Formula; Space group; Case; Theory; Average volume per atom [A^3/atom]; expt.
epsilon-dititanium nitride; -; -3% uniaxial strain parallel to [001]; DFT-r2SCAN; 12.1; unstrained Ti2N (P42/mnm): volume 12.37 Å³/atom (diffraction)
rhombohedral Y3AlTe6; R-3; at a pressure of 4 GPa; MACE-MPA-0 (machine-learned potential); 29.9; -
orthorhombic Sn2Pb2SeTe3; Cmmm; at a pressure of 1 GPa; TM; 30.6; -
tetragonal Sr2Ti2P2OF2; I4/mmm; -; SevenNet-0 (machine-learned potential); 16.5; -
Zn2SnGeAsSb3; P1; at 0.5 GPa; DFT-PBEsol; 27.8; -
orthorhombic Fe4Co2PtNi3; Amm2; -; DFT-r2SCAN; 11.7; -
rhombohedral Sc4CoPd2Zn; R-3m; -; DFT (LDA); 16.2; -
tetragonal MnCoPt6; P4mm; -; DFT-PBEsol; 14.3; -
orthorhombic ordered In0.5Al0.5Bi; Pmn2_1; -; DFT-PBEsol; 34.8; -
cubic Y4P3Bi; Pm-3m; at a pressure of 1 GPa; DFT-PBEsol; 23.8; -
tetragonal RhNi4; I4/mmm; -; SevenNet-l3i5 (machine-learned potential); 11.7; -
tetragonal SrMg2Hg2; I4/mmm; -; MACE-MPA-0 (machine-learned potential); 27.0; -
orthorhombic Ca3GeO; Imma; -; DFT-r2SCAN; 20.9; Ca3GeO (Pm-3m): volume 21.14 Å³/atom (diffraction)
orthorhombic Li3CoC4; Immm; -; DFT-HSE06; 10.1; -
RbInI4O12; C2; +0.5% biaxial strain in the (001) plane; DFT-PBEsol; 17.2; -
hexagonal lutetium chloride; P6_3/m; -; r²SCAN+D3(BJ); 24.2; -
Ag2Cd3Sn; C2/m; -; optB88-vdW; 21.3; -
tetragonal CaRhPdGe2; I-4m2; -; DFT-PBEsol; 17.8; -
tetragonal Ba3ZnAs2O; P4/mmm; at a pressure of 0.5 GPa; DFT-r2SCAN; 32.8; -
C3H6N10Te3; P1; at 2 GPa; HSE06+D3(BJ); 12.0; -
RuBiO3; Pm-3m; -; DFT-r2SCAN; 12.3; -
orthorhombic Lu2Sc6SbAs7; Imm2; -; SG4; 21.0; -
BeAsP; Pna21; -; PET-OMAD-S (machine-learned potential); 17.7; -
rhombohedral Ba2Pd6SiAs; R-3m; -; DFT-r2SCAN; 21.3; -